Calculated properties

1. 2H-WS2 (P63/mmc), sheet, 3 layers: PW91 electron affinity 4.05 eV [lab value: WS2 (R3m): electron affinity 3.62 eV (film, 1 layer, inverse photoemission with UPS)]
2. Bi2MnAlO6 (#146): HSEsol magnetic moment 0.40 μB/atom
3. ordered Ge0.125Si0.875 (#111), As_Ge, under -2.25% of biaxial strain in the (001) plane, 1 in 4: DFT-PBEsol substitution energy 0.22 eV
4. ZrTiO4 (P21): MACE-MPA-0 (machine-learned potential) formation energy -3.30 eV/atom [lab value: ZrTiO4 (alloy, Pbcn): formation enthalpy -2024 kJ/mol (298 K, oxide-melt solution calorimetry)]